First-principles data

Calculations on hexagonal UHS (#194) with DFT (PBE) yield a volume per atom of 14.7 Å³ per atom.

With the free ion's multiplets, we obtain for orthorhombic Sm2Bi (#62) a free-ion μ_eff of the f ion at 300 K of 1.6 μB.

Calculations on Li2Yb3MgSn3 (P-6m2) with r2SCAN meta-GGA yield an E_form of -0.62 eV atom⁻¹.

Calculations on orthorhombic VReCl6 (#31) with r²SCAN+U yield a magnetic moment per atom of 0.00 μB per atom.

Calculations on Pd3Pt2In6 (P4/mmm) with DFT (PBE) yield a D_calc of 10.92 g/cm³, an E_compound − E_competing phases of 51 meV per atom, a cohesive energy of the solid of 3.73 eV atom⁻¹ and a DOS at EF of 0.36 per eV per atom.

With r2SCAN meta-GGA, we obtain for rhombohedral Cs2Li5Zn2Cl11 (#146) a volume per atom of 26.9 Å³ per atom.

Calculations on LiCoAsO4 (C2) with r²SCAN+U yield a calculated Eg of 2.84 eV.

With r²SCAN+U, we obtain for Mn2FeCl6 (P-421m) a largest altermagnetic band splitting of 0.42 eV, an average altermagnetic spin splitting of 0.074 eV and a stabilization energy of the best altermagnetic state over the best non-altermagnetic state of 0.0 meV per magnetic atom.

Calculations on hexagonal Ta2MoN3 (#194) with DFT (PBE) yield a volume per atom of 10.7 Å³ per atom.

With G₀W₀@r²SCAN, we obtain for monoclinic LaEr3S6 (#11) (remark: 4f levels left out) a minimum direct band gap Eg (G0W0 on r2SCAN) of 2.33 eV and a direct QP gap minus fundamental QP gap (G_0W_0 from r2SCAN) of 0.00 eV.

Calculations on orthorhombic EuNiGa2 (#63) with r2SCAN meta-GGA (remark: the magnetic order is undecided) yield a maximum atomic magnetic moment μ_max of 6.75 μB, a Js of 1.09 T, a Fermi-level spin polarization magnitude of 38 % and an energy gain of the FM state over the most stable alternative spin configuration of 1 meV per magnetic atom.

Calculations on orthorhombic BaBeNpN3 (#63) with r2SCAN meta-GGA yield a D_calc of 7.85 g/cm³ and a cohesive energy of the solid of 5.38 eV atom⁻¹.

Measurements on CeGa2 (P6/mmm) find a formation enthalpy of -213.3 kJ/mol (high-temperature direct synthesis calorimetry). Calculations on hexagonal CeGa2 (#191) with DFT (PBE) yield an E_form of -0.59 eV atom⁻¹.

With DFT (PBE), we obtain for orthorhombic ordered Na0.5Li0.5CrS2 (#74) an E_form of -0.95 eV atom⁻¹.

With r2SCAN meta-GGA, we obtain for RaSrLuTaO6 (R3) an E_form of -3.42 eV atom⁻¹.

Calculations on rhombohedral Sr4NiCoFe2O12 (#160) with r2SCAN meta-GGA yield a D_calc of 5.75 g/cm³, an E_compound − E_competing phases of 48 meV per atom, a cohesive energy of the solid of 5.09 eV atom⁻¹ and a DOS at EF of 0.04 per eV per atom.

Calculations on YIr3 (Pm-3m) with DFT (PBE) yield an E_form of -0.39 eV atom⁻¹.

With PBEsol+DMFT at 600 K with a fixed double counting, we obtain for tetragonal LuFe4Si2 (#136) (double counting: fixed, kelvin: 600) a magnetic-ion share of the DMFT DOS at the gap edge where that share is smaller (0 if gapless or if a wide band sets the gap) of 0.0 %.

Calculations on Chevrel-phase LaMo6Se8 with r2SCAN meta-GGA (remark: the magnetic order is undecided) yield a magnetic moment per atom of 0.05 μB per atom.

Measurements on BaZr2F10 (C2/c) find a volume of 14.96 Å³/atom (diffraction). Calculations on monoclinic BaZr2F10 (#12) with PBE0 yield a volume per atom of 17.4 Å³ per atom.

Calculations on rhombohedral NaNiSe2 (#166) with r²SCAN+rVV10 yield a volume per atom of 19.3 Å³ per atom.

Calculations on NH4SiBr3 (R3c) with r²SCAN+D4 yield a calculated Eg of 1.58 eV.

With r²SCAN+U, we obtain for monoclinic Y2ZnMnO6 (#14) an E_form of -2.94 eV atom⁻¹.

Calculations on orthorhombic Cu2ZnTcO6 (#69) with r2SCAN meta-GGA yield a volume per atom of 10.7 Å³ per atom.

Calculations on hexagonal CsCuF4 (#189) with r2SCAN meta-GGA yield an E_form of -2.21 eV atom⁻¹.

Calculations on monoclinic AuO (#14) with r2SCAN meta-GGA yield a calculated Eg of 0.30 eV.

With HSE06 hybrid DFT, we obtain for tetragonal MgAs2 (#98) a calculated Eg of 1.50 eV.

With HSE06 hybrid DFT, we obtain for monoclinic Cr2VSe4 (#12) a calculated Eg of 1.27 eV.

With r2SCAN meta-GGA, we obtain for trigonal Li7Co2O7 (#162) a volume per atom of 9.0 Å³ per atom.

With r²SCAN+rVV10, we obtain for tetragonal Cs2VI6 (#139) a magnetic moment per atom of 0.11 μB per atom.

Calculations on orthorhombic Cs5Rb2Fe2F11 (#65) with r²SCAN+U yield a volume per atom of 21.3 Å³ per atom.

With DFT (PBE), we obtain for cubic LaMnGe3 (#221) a magnetic moment per atom of 0.46 μB per atom.